First-principles data

Calculations on the cesium thulium cadmium telluride CsTmCdTe3 (space group Cmcm, #63) with vdW-DF3-opt2 yield a cell parameter a of 4.442 Å, a b lattice parameter of 16.642 Å and a c of 11.643 Å. Experimentally, it has a = 4.457, b = 16.824, c = 11.696 Å (293 K, diffraction, on the paper's own axes).
Calculations on MnPS3 (manganese phosphorus trisulfide) (space group C2/m, #12) (on the r2SCAN+rVV10 structure) with CAM-B3LYP yield a calculated band gap E_g of 5.87 eV. As measured, it has a band gap of 3.0 eV (monoclinic).
With vdW-DF-cx, we obtain for cubic diamond (carbon) an ω_TO(Γ) of 1299 1/cm and an ω_LO(Γ) of 1299 1/cm. When it is measured, the zone-centre TO phonon is 1332 cm⁻¹ (diamond, 12C isotope, Raman) and the zone-centre LO phonon is 39.9 THz (diamond, 300 K, degenerate TO/LO mode, Raman spectroscopy).
Calculations on cubic cesium tin chloride with PBE yield a formation energy from the elements of -1.49 eV atom⁻¹.
With PBE0, we obtain for orthorhombic yttrium orthoferrite (space group Pnma, #62) (remark: the highest of several in any direction) an ω_LO(Γ) of 670 1/cm.
With HSEsol, we obtain for orthorhombic heptachromium tricarbide a formation energy from the elements of 0.23 eV atom⁻¹. Experimentally, it has a formation enthalpy of -149.2 kJ/mol, or -0.1546 eV/atom (298 K, adiabatic oxygen combustion calorimetry).
Calculations on the potassium gallium tin selenide KGaSnSe4 (space group I222, #23) (on the r2SCAN+rVV10 structure) with an optimally tuned hybrid with spin-orbit coupling yield a calculated direct band gap of 3.31 eV. Experimentally, KGaSnSe4 (γ, cubic, Pa-3) has a band gap of 2.1 eV.
With PBE, we obtain for alpha-dysprosium a sound velocity, longitudinal of 2.96 km/s, a transverse sound velocity of 1.74 km/s and a Θ_D of 180 K. In the lab, it shows a longitudinal speed of sound of 2.96 km/s (298 K), a transverse speed of sound of 1.78 km/s and a Debye temperature of 180 K (polycrystal, from elastic constants, sound velocity).